Simulation summary

[PBE+D3(BJ)] tetragonal CdHgI₄ [P-4m2], -1.5% equibiaxial strain in (001): cell parameter a = 4.334 Å, c = 12.73 Å, density = 5.698 g/cm^3, average distance from each atom to its closest neighbor = 2.821 Å, shortest Hg–neighbor distance in the first coordination shell = 2.831 Å, first-shell Hg bond distance (max.) = 2.831 Å
[LAK] orthorhombic WNb₃O₈ [Pmmm]: density of states within about 0.4 eV of the Fermi energy = 0.435 states/eV per atom
[PBE] monoclinic SnSiO₄ [P2], -1% equibiaxial strain in (001): electron band mass = 0.52 m_e
[r2SCAN] tetragonal Te₃SeO₁₂ [P4/m], under 10 GPa pressure: computed Eg^dir = 0.577 eV
[PBEsol] Ag2Cu3Al5 [C2/m], +2.25% shear strain between [001] and [010]: computed Eg = 0.00 eV
[PBEsol] Mn2ZnAl [P4/mmm]: atomic volume = 12.8 Å³ per atom
[vdW-DF-cx] monoclinic CrPtS₄ [P2/m], (100) plane strained biaxially by +3%, remaining dimensions unchanged: density of states within about 0.2 eV of the Fermi energy = 0.445 states/eV per atom, spin polarization P close to the Fermi level = 36.35 %, highest spin magnetic moment among all atomic sites = 2.807 μB
[r2SCAN] hexagonal zinc telluride [P6₄22]: E − EZB = 164.6 meV atom⁻¹
[PBEsol] rhombohedral AgMn₄O₈ [R-3m], +1.6% uniaxial strain parallel to [11-20]: average lateral strain = -0.468 %
[PBEsol] pyrite-type magnesium ditelluride: cell parameter a = 7.000 Å, density = 5.414 g/cm^3, average distance from each atom to its closest neighbor = 2.822 Å, shortest Mg–neighbor distance in the first coordination shell = 2.927 Å, first-shell Mg bond distance (max.) = 2.927 Å; vs experiment: a = 7.025 Å (diffraction)
[MACE-MPA-0 (machine-learned potential)] trigonal InY₂AlN₄ [P3m1], P3m1 configuration, 30% heteroatomic pairs: atomic volume = 16.0 Å³ per atom
[HSE06] hexagonal Cu₂NiSe₃ [P-6m2], under 3 GPa pressure: computed Eg = 0.00 eV
[AM05] tetragonal Li₂BiH₅ [I4/m] (remark: doubtful: the cell's symmetry or starting geometry may have kept it from a lower structure): atomic volume = 14.3 Å³ per atom
[PBEsol] monoclinic PbGe₅ [P2₁], -2% equibiaxial strain in (001): first-shell Pb bond distance (max.) = 2.892 Å, strain along the (001) plane normal = 1.499 %
[non-SCC DFTB (tight binding)] α-quartz SiO2 [P3221], +1% uniaxial strain along [0001]: elastic strain energy = 0.274 meV atom⁻¹, uniaxial normal stress (compression negative) = 0.694 GPa
[r2SCAN] CrHfN2 [P4/mmm]: elastic stiffness constant C12 = 135.9 GPa, elastic stiffness constant C13 = 116.5 GPa, elastic stiffness constant C33 = 530.0 GPa, elastic stiffness constant C44 = 144.2 GPa, highest spin magnetic moment among all atomic sites = 3.056 μB, isotropic Poisson ratio (VRH) = 0.221
[PBEsol] orthorhombic WTa₃O₈ [Cmmm]: computed Eg = 0.00 eV
[r2SCAN] monoclinic Ta₂NbBiO₁₀ [Pm] (remark: doubtful: the gap is so narrow that the bands may be crossed or inverted): computed Eg^dir = 0.888 eV
[PBE] rhombohedral TaMoCN [R3m]: atomic volume = 10.9 Å³ per atom
[PBE+D3(BJ)] ZrTiS2Se2 [P3m1] (remark: doubtful): elastic stiffness constant C44 = 17.50 GPa, isotropic Poisson ratio (VRH) = 0.213
[PBE] hexagonal V₄InC₃ [P6₃/mmc]: E_f = -0.46 eV atom⁻¹
[PBEsol] InGa2Al3Sb6 [Pm]: longitudinal wave velocity of the polycrystalline aggregate = 4.225 km s⁻¹, transverse elastic wave velocity in the polycrystal = 2.377 km s⁻¹, ΘD (elastic) = 254.0 K
[PBEsol] trigonal HgZnSe₂ [P3m1], +2.4% uniaxial strain parallel to [1-100]: elastic strain energy = 2.003 meV atom⁻¹, uniaxial normal stress (compression negative) = 1.201 GPa
[r2SCAN] CsI [Fm-3m], -1.5% biaxial strain in the (001) plane (remark: without LO-TO splitting): ω_max(Γ) = 70 1/cm; vs experiment: unstrained CsI (Pm-3m): highest zone-centre phonon 63.7 cm⁻¹ (give or take 1.7)
[PBEsol] Fe2CoNi [Pmma], +1% biaxial strain in the (010) plane: atomic volume = 10.8 Å³ per atom
[r2SCAN] orthorhombic FeCoAs₂ [Pmn2₁] (remark: doubtful): density of states within about 0.2 eV of the Fermi energy = 0.294 states/eV per atom
[LDA] Sr2HfZrO6 [I4/m] (remark: doubtful): directionally averaged hole effective mass (harmonic mean) = 0.769 m_e
[r2SCAN] rhombohedral RuPd [R-3m]: E_f = 0.24 eV atom⁻¹
[PBE] CdZn4Te5 [I-4m2], +0.5% uniaxial strain along [001]: electron band mass = 0.09 m_e
[PBE] tetragonal LaPdGa₆ [P4/mmm], (110) plane strained biaxially by -3.6%, remaining dimensions unchanged: average distance from each atom to its closest neighbor = 2.593 Å, shortest Pd–neighbor distance in the first coordination shell = 2.549 Å, first-shell Pd bond distance (max.) = 2.549 Å
[PBE] rhombohedral MgCdZn₂O₄ [R3m]: lowest optical-branch frequency at the BZ center (negative for an imaginary mode) = 45.01 1/cm
[PET-OMat-S (machine-learned potential)] Ni4Si3Ge [Pm]: atomic volume = 12.5 Å³ per atom